At the rev-vdW-DF2 level, tetragonal Lu₂NBi (P4/nmm) shows a volume of 22 Å³/atom.
At the MACE-MPA-0 (machine-learned potential) level, gamma-Si₃N₄ shows a volume of 9 Å³/atom. As measured, Si3N4 (P63/m) has a volume of 10.39 Å³/atom (200 K, diffraction).
At the HSE06+D3(BJ) level, trigonal AsS₂ (P-3m1) shows a volume of 19 Å³/atom.
At the DFT (PBEsol) level, trigonal Cr₄VSe₈ (P-3m1) shows a volume of 19 Å³/atom.
According to r2SCAN meta-GGA, Zn2Si2PSb2As (P1) has a volume of 24 Å³/atom.
At the DFT (PBEsol) level, monoclinic InGa₃O₆ (Cm) shows a volume of 12 Å³/atom.
At the r2SCAN+rVV10 level, orthorhombic Nb₃MoN₃ (Immm) shows a volume of 12 Å³/atom.
According to DFT (PBEsol), trigonal Nb₃Si₅C₈ (P3m1) has a volume of 12 Å³/atom.
According to PET-OMat-S (machine-learned potential), La6WO12 (R-3) has a volume of 16 Å³/atom.
At the rev-vdW-DF2 level, monoclinic MgSn₂Br₆ (C2/m) shows a volume of 31 Å³/atom.
At the rVV10 level, orthorhombic BaPbAsCl (Pmm2) shows a volume of 33 Å³/atom.
According to SevenNet-l3i5 (machine-learned potential), orthorhombic TiNi₅ (Cmmm) (+0.75% biaxial strain in the (001) plane) has a volume of 11 Å³/atom.
According to DFT (PBEsol), orthorhombic IrCo₃ (Imm2) (+1.6% biaxial strain in the (001) plane) has a volume of 12 Å³/atom.
According to r2SCAN meta-GGA, orthorhombic SrCuNiP₂ (F222) (I-4m2 order) has a volume of 16 Å³/atom.
At the HSE12s level, orthorhombic RuPt₄NiGe₄ (Amm2) shows a volume of 15 Å³/atom.
At the r2SCAN meta-GGA level, rhombohedral Ga₆AlP₆As (R3m) (at 3 GPa) shows a volume of 20 Å³/atom.
At the r2SCAN meta-GGA level, GeSnSTe (R3m) shows a volume of 27 Å³/atom.
According to PET-OMAD-S (machine-learned potential), TiAu6Pb (C2/m) has a volume of 18 Å³/atom.
According to PET-OMAD-S (machine-learned potential), orthorhombic Hf₃NbCN₂ (Imm2) (+0.5% uniaxial strain along [001]) has a volume of 13 Å³/atom.
According to rVV10, triclinic C₄N₅S₃ (P-1) (-1% uniaxial strain along [010]) has a volume of 13 Å³/atom. Measurements on unstrained C4N5S3 (P-1) find a volume of 14.26 Å³/atom (293 K, diffraction).
At the MACE-MPA-0 (machine-learned potential) level, hexagonal Ba₂TlPCl₂ (P-6m2) (-2.25% uniaxial strain along [1-100]) shows a volume of 36 Å³/atom.
At the MACE-MPA-0 (machine-learned potential) level, HfFe2B2 (I4/mmm) (+0.75% biaxial strain in the (001) plane) shows a volume of 10 Å³/atom.
According to r2SCAN meta-GGA, V7Pd (I4/mmm) has a volume of 13 Å³/atom.
According to PET-OMat-S (machine-learned potential), CoNiAl2 (Pmma) (+1% biaxial strain in the (010) plane) has a volume of 12 Å³/atom.
According to DFT (PBEsol), rhombohedral Sn₂C₃ (R3m) (at 2 GPa) has a volume of 14 Å³/atom.
According to DFT (PBEsol), tetragonal RuIn₃ (P4₂/mnm) (+0.75% biaxial strain in the (110) plane) has a volume of 22 Å³/atom.
According to r2SCAN meta-GGA, tetragonal ZrTiFe₂Ir₂Ga₂ (I-4) has a volume of 14 Å³/atom.
At the r2SCAN meta-GGA level, tetragonal AgSc₄AlSe₈ (P-42m) (-1.2% uniaxial strain along [100]) shows a volume of 29 Å³/atom.
According to r2SCAN meta-GGA, monoclinic ZrTiN₂ (C2/m) (-3% uniaxial strain along [100]) has a volume of 11 Å³/atom.
At the rev-vdW-DF2 level, pyrite-type MnTe₂ shows a volume of 22 Å³/atom. Experiment gives MnTe2 (Pa-3) a volume of 27.89 Å³/atom (diffraction).
At the DFT (PBEsol) level, orthorhombic Mn₆Al₅Ge (Cmmm) shows a volume of 12 Å³/atom.
At the DFT (PBEsol) level, tetragonal Mn₃Fe₃Pt₂Ni₂ (P4mm) shows a volume of 12 Å³/atom.